DFT results

Formula; Space group; Case; Theory; Remark; Result; expt.
4H-gallium selenide; -; -; LDA; -; calculated band gap Eg 0.72 eV; GaSe (P63mc): band gap 2.3 eV (film, 3 layers, 77 K, scanning tunnelling spectroscopy)
Li2HfWO6; R3; vanadium atom occupying a hafnium lattice site, 1/4 substitution; PW91; -; maximum spin magnetic moment on a single atom 0.860 μB; -
GaAl2As3; I-4m2; (100) surface, 8.0 Å thin film; PBEsol; -; valence band maximum below the vacuum level 5.26 eV; -
CoMnCTe; Pmn21; -; SevenNet-l3i5 (machine-learned potential); -; "GH 34.90 GPa; Young's modulus E in the Hill approximation 94.36 GPa"; -
SnMgO2; Aem2; -; rev-vdW-DF2; doubtful; harmonic mean of the directional hole effective masses 1.493 m0; -
Co3Ir; Pm-3m; -; r2SCAN+rVV10; -; "electronic DOS in a window of about ±0.4 eV centered on the Fermi energy 0.923 states/eV per atom; DOS spin polarization near EF -48.73 %; maximum spin magnetic moment on a single atom 1.991 μB"; -
Ga4Al2N5P; P3m1; -; r²SCAN; -; electronic DOS in a window of about ±0.4 eV centered on the Fermi energy 0.043 states/eV per atom; -
InGa3O6; Cm; point defect V_O^{×} (site 6 of 6), 30 atoms per supercell; HSE06@PBE; -; "calculated max. energy gap near EF 2.845 eV; calculated electronic gap between occupied and empty levels 2.845 eV"; In0.5Ga1.5O3 (alloy, monoclinic beta-Ga2O3 type (dominant), C2/m): band gap 4.55 eV (film)
InGaAl3Sb5; Cm; -; r²SCAN; -; formation energy from the elements -0.24 eV/atom; -
SrAl4; I4/mmm; point defect La_Sr, 1/5 substitution; PET-OMat-S (machine-learned potential); -; energy of substitution -0.62 eV; -
Al2Se3; Cc; -; MACE-MPA-0 (machine-learned potential); -; atomic volume 25.8 Å³ per atom; volume 24.63 Å³/atom (diffraction)
Al3In; I4/mmm; (100) surface, 10.5 Å thin film; PBEsol; -; workfunction 4.30 eV; -
SnSi2; I-4m2; (100) surface, H-capped slab of thickness 8.2 Å; r²SCAN; -; conduction band minimum below the vacuum level 3.62 eV; -
Si2CGe; P-4m2; Bi substituting for Ge, 25% Bi; PBEsol; -; "lattice parameter a 3.418 Å; lattice parameter c 5.296 Å; mean dopant-site bond length (CN = 4) 2.640 Å; per-atom volume change ΔV/V0 3.780 %"; -
Al7P2As2Sb3; R3m; -; LAK; -; "calculated max. energy gap near EF 0.826 eV; calculated electronic gap between occupied and empty levels 0.826 eV"; -
MoAg; P21/m; Nb substituting for Mo, 1 in 16; r²SCAN; -; electronic DOS in a window of about ±0.4 eV centered on the Fermi energy 0.521 states/eV per atom; -
GeSi4C5; Cm; point defect V_C^{×} (site 3 of 5), 30-atom host supercell, chemical potentials taken from the elemental phases; PET-OMat-S (machine-learned potential); -; formation energy 3.35 eV; -
TaNb2N3; P-6m2; W substituting for Nb, under +1.5% of biaxial strain in the (0001) plane, 1 in 8; PBEsol; -; "lattice parameter a 2.975 Å; lattice parameter c 8.521 Å; mean dopant-site bond length (CN = 6) 2.204 Å; per-atom volume change ΔV/V0 -0.257 %"; -
rutile germanium dioxide; -; (101) surface, 9.7 Å thin film; PBE; -; conduction band minimum below the vacuum level 5.83 eV; -
GeSb2SeTe3; R3m; ultrathin sheet, 2 monolayers; r²SCAN; doubtful; valence band maximum below the vacuum level 5.21 eV; -
GeSiC2; R3m; -; PET-OMat-S (machine-learned potential); -; atomic volume 11.3 Å³ per atom; -
half-Heusler MgCuSn; -; point defect Li_Mg, 1/8 substitution; r²SCAN; -; "lattice parameter a 6.163 Å; mean dopant-site bond length (CN = 4) 2.670 Å; per-atom volume change ΔV/V0 -0.667 %"; -
InAlO3; P63/mmc; point defect V_O^{×} (4-fold site), 30 atoms per supercell; PBE; -; largest atomic shift in the host crystal 0.197 Å; -
LaRhGe3; Fmm2; ε_biaxial = +1.2%, strain plane (110) in the ordered-cell basis; PBEsol; -; "lattice parameter a 6.160 Å; cell length b 6.295 Å; lattice parameter c 10.14 Å"; -